NaLiO (F-43m) by r²SCAN+D3(BJ) → theoretical band gap 3.5 eV
Zr3Ge3N8 (R3) by WC → theoretical band gap 1.0 eV
titanium dioxide(B) by DFT-LDA → theoretical band gap 2.8 eV; vs observed: band gap 3.0 eV (TiO2 (B), n-type)
Mn2AsBr (P3m1), under 3 GPa by r²SCAN+rVV10 → theoretical band gap 0.0 eV
Ag2CuSn (P21/m), +2.4% (001) biaxial strain by DFT-LDA → theoretical band gap 0.0 eV
GeSi2N4 (P21/m), +1.6% biaxial strain in (001), no Poisson relaxation by HSE06@PBE → theoretical band gap 4.5 eV
CdZrCSe (P3m1) by GW (G0W0 from LDA) → theoretical band gap 1.5 eV
InTe, sheet, +0.5% uniaxial strain in its plane, at right angles to a shortest lattice vector by GLLB-SC → theoretical band gap 2.2 eV
ZrScInC (P-6m2) by rev-vdW-DF2 → theoretical band gap 0.0 eV
NbMoSSe3 (P3m1), +1% (0001) biaxial strain by rev-vdW-DF2 → theoretical band gap 0.0 eV
Zr2S3Se, sheet, on the lattice of Sn2S3Se by WC → theoretical band gap 0.8 eV
BiInS2Te (Imm2) by HSE06 hybrid DFT → theoretical band gap 1.8 eV
C (carbon), two-dimensional crystal, biaxial in-plane strain ε = +1.2% by r2SCAN meta-GGA → theoretical band gap 0.0 eV
Ag2O3 (silver(III) oxide) (Fdd2), ε_[001] = +1.6%, uniaxial by HSE06@PBE → theoretical band gap 1.7 eV
double perovskite Ca2TiSiO6 by r²SCAN+D3(BJ) → theoretical band gap 2.9 eV
BaSr2Hf3O9 (P4/mmm), at the lattice parameters of BaSr2Ru3O9 by DFT (PBEsol) → theoretical band gap 3.8 eV
BiSb3Se2Te3S (Cm), shear strain of +3.6% between the [010] and [100] directions by PBE+D3(BJ) → theoretical band gap 0.0 eV
SrZrO2I2 (P4mm) by GW (G0W0 from PBE) → theoretical band gap 2.8 eV
AlGa3N2P2 (P3m1), +2.4% (0001) biaxial strain by DFT-LDA → theoretical band gap 0.0 eV
ordered Mg0.5Zn0.5O (P4/mmm), -0.75% (100) biaxial strain by GW (G0W0 from PBE) → theoretical band gap 3.1 eV; vs observed: Mg0.5Zn0.5O (alloy): band gap 4.5 eV (film)
Ba2ZrSnO6 (P4/mmm), +0.5% (001) biaxial strain by HSE06@PBE → theoretical band gap 3.9 eV; vs observed: unstrained BaZr0.5Sn0.5O3 (alloy, Pm-3m): band gap 4.2 eV (UV-vis diffuse reflectance at room temperature)
RbNaO8Br2 (R3m) by PBE0@PBE → theoretical band gap 5.1 eV
GaSb (gallium antimonide) by GW (G0W0 from PBE) → theoretical band gap 1.0 eV; vs observed: band gap 0.67 eV
Ti3CrMo2N6 (P-6), -1.5% biaxial strain in the (0001) plane by DFT (PBEsol) → theoretical band gap 0.0 eV
W3MoS2Te6 (Pm), under 2 GPa by vdW-DF-cx → theoretical band gap 0.0 eV
ordered W0.5Mo0.5 (C2/m), uniaxial strain ∥ [010]: +1.5%, transverse dimensions constant by DFT (PBEsol) → theoretical band gap 0.0 eV
ordered InSe0.5S0.5 (Pm), -1.2% (001) biaxial strain by PBE+D3(BJ) → theoretical band gap 0.7 eV
Na5LiS6 (Amm2) by r2SCAN meta-GGA → theoretical band gap 1.1 eV
AlP (F-43m), on the lattice of AlAs by DFT (PBEsol) → theoretical band gap 1.6 eV; vs observed: unstrained AlP (F-43m): band gap 2.45 eV (300 K, indirect absorption edge)
ordered Hf0.5Zr0.5O2 (Pmmn) by HSE06@PBE → theoretical band gap 6.2 eV
double perovskite Cs2AgInF6 (Fm-3m) by HSE06@PBE → theoretical band gap 4.0 eV
BiCl3 (bismuth chloride), two-dimensional crystal, +1.6% in-plane uniaxial strain perpendicular to the shortest lattice vector by DFT-LDA → theoretical band gap 3.3 eV